DFT results

Within GGA-PBEsol, a neutral Nb antisite on the Ta site in ordered LiTa0.5Nb0.5O3 (space group R3, no. 146) (supercell size: 40 atoms) is found to have a mean outward displacement of first-shell atoms from the defect site of -0.003 Å and a maximum host-atom displacement of 0.028 Å.
Within PET-OMat-S+D3(BJ) (machine-learned potential), Bi substituting for S (site 2 of 2) in Mo2S2SeTe (space group P3m1) (1 in 8) is found to have a ΔE_sub of 2.0 eV.
Experiment gives AgInTe2 (I-42d) a formation enthalpy of -123 kJ/mol. chalcopyrite AgInTe2 was studied in GGA-PBE, where its E_f equals -0.3 eV atom⁻¹.
Within GGA-PBEsol, a neutral O vacancy (next to 1 Nb and 1 Sn) in Ba2NbSnO6 (space group P4/mmm) (30-atom cell) is found to have a mean outward displacement of first-shell atoms from the defect site of -0.234 Å and a maximum host-atom displacement of 0.528 Å.
Within vdW-DF-C09, BaFe2P2O8 (100) (space group P-1, no. 2) (12.1 Å thick film) is found to have a net magnetization of 0.6 Bohr magnetons per atom.
Within GFN1-xTB (tight binding), Mo3ReS8 (space group Imm2, no. 44) (remark: doubtful: it relaxed to a cell whose proportions differ from the given one's by over 8%) is found to have a bulk modulus of 52 GPa.
ordered Mg0.5Cd0.5Te (11-20) (space group R3m, no. 160) (11.4 Å thick film) was studied in PBEsol+D3(BJ), where its EA equals 3.8 eV.
Within AM05, a (110)-oriented slab of MnCoPtNi (slab thickness of about 8 Å, indexed in the ordered cell, Mn atoms nearest the surface replaced with Fe) is found to have a vacuum work function of 4.9 eV.
Within PET-MAD-S 1.6 (machine-learned potential), an In dopant on a Cd site (site 2 of 2) in CdZn2O3 (space group P3m1, no. 156) (1 of 6 replaced) is found to have a ΔE_sub of -1.3 eV.
Within DFT-LDA, rock-salt ThN (space group Fm-3m, no. 225) is found to have a mean density of states in a window of roughly ±0.4 eV centred on EF of 0.441 states/eV per atom.
Within r2SCAN meta-GGA, fluorite CdF2 (111) (9.3 Å thick film) is found to have a surface formation energy of 0.5 J m-2.
In experiments on undoped GeO2 (rutile, P42/mnm), the band gap is 4.6 eV (single crystal, spectroscopic ellipsometry). Within GGA-PBEsol, the neutral H interstitial in alpha-PbO2-type GeO2 (supercell size: 24 atoms) is found to have a calculated largest spacing between adjacent energy levels near the Fermi level of 1.825 eV and a calculated HOMO-LUMO energy gap ΔEHL of 0.000 eV.
Measurements on bulk CsBr (Pm-3m) find a band gap of 7.3 eV. NaCl-type CsBr (001) (10.8 Å thick film) was studied in HSE06 hybrid DFT, where its calculated Eg^dir equals 5.312 eV.
A sheet of BiSbTe3 (space group R3m) (3 layers) was studied in PBE+D3(BJ) (remark: doubtful), where its VBM depth below vacuum equals 4.7 eV.
Fe substituting for Ti in Li2TiF6 (space group P42/mnm) (1 in 4) was studied in r2SCAN+rVV10, where its ΔE_sub equals 7.6 eV.
ordered AlAs0.25P0.75 (space group P-43m, no. 215) was studied in RPBE (remark: doubtful: it includes the strain energy of another functional's geometry), where its energy of mixing ΔE_mix (reference states: AlP and AlAs, both in space group F-43m) equals 6.939 meV atom⁻¹.
FeB-type YNi (010) (8.1 Å thick film) was studied in GGA-PBEsol, where its mean density of states in a window of roughly ±0.2 eV centred on EF equals 0.747 states/eV per atom.
Within DFT-LDA, InGaAsSb (space group P3m1) is found to have a lattice constant a of 4.245 Å, a length of lattice vector c of 7.076 Å, a mass per unit volume of 5.734 g/cm3, an average nearest-neighbor distance of 2.581 Å and a min. internuclear distance of 2.547 Å.
Within r2SCAN meta-GGA, Ge substituting for Si in FeB-type TiSi (space group Pnma) (1 in 16) (remark: doubtful: it includes the strain energy of another functional's geometry) is found to have a ΔE_sub of 0.4 eV.
Experimentally, bulk CuAlTe2 (I-42d) has a band gap of 2.06 eV. chalcopyrite CuAlTe2 (110) (6.4 Å thick film) was studied in HSE06 hybrid DFT, where its calculated band-gap energy equals 0.8 eV.
ZnCuF4 (space group I4/mcm, no. 140) was studied in GGA-PBE (remark: doubtful), where its average electron effective mass equals 3.02 m_e.
Experimentally, CoAl2O4 (Fd-3m) has a band gap of 3.9 eV (powder, nanostructure, diffuse reflectance). Within mBJ, a Mn dopant on a Co site in CoAl2O4 (space group Fd-3m, no. 227) (1 of 4 replaced) is found to have a calculated largest spacing between adjacent energy levels near the Fermi level of 4.093 eV and a calculated HOMO-LUMO energy gap ΔEHL of 4.093 eV.
alpha-GeTe (11-20) (space group R3m, no. 160) (10.5 Å thick film) was studied in PET-MAD-S 1.6 (machine-learned potential), where its surface formation energy equals 0.4 J m-2.
A freestanding sheet of SnF4 (space group I4/mmm, no. 139) (2L) was studied in r2SCAN+D3(BJ), where its VBM depth below vacuum equals 11.3 eV.
B32 LiZn (111) (10.5 Å thick film) was studied in GGA-PBE (remark: doubtful), where its mean density of states in a window of roughly ±0.2 eV centred on EF equals 0.327 states/eV per atom.
A sheet of Mn2P2Se5S was studied in GGA-PBE (remark: not the ground state), where its net magnetization equals 0.9 Bohr magnetons per atom.
Within r2SCAN meta-GGA, HfNb2VC4 (11-20) (space group R3m, no. 160) (4.7 Å thick film) is found to have a surface formation energy of 3.4 J m-2.
Within HSE06@PBE, the (11-20) surface of GeSnSSe (space group R3m) (6.0 Å film) is found to have a VBM depth below vacuum of 5.3 eV.
Within GGA-PBEsol, ordered Al0.75In0.25As0.25Sb0.75 (space group R3m, no. 160) is found to have a bulk modulus of 54 GPa.
ordered W0.5Mo0.5SSe (space group Cm, no. 8) was studied in PET-OMAD-S+D3(BJ) (machine-learned potential), where its mean atomic volume equals 18 Å³ per atom.
Within PBE0@PBE, the (001) surface of C (space group Ia-3) (8.9 Å film, hydrogen-capped) is found to have a VBM depth below vacuum of 4.4 eV.
Within MACE-MPA-0 (machine-learned potential), W3Mo2Si10 (space group Fmmm) is found to have a modulus of rigidity (Hill average) of 190.6 GPa and an E_VRH of 467.2 GPa.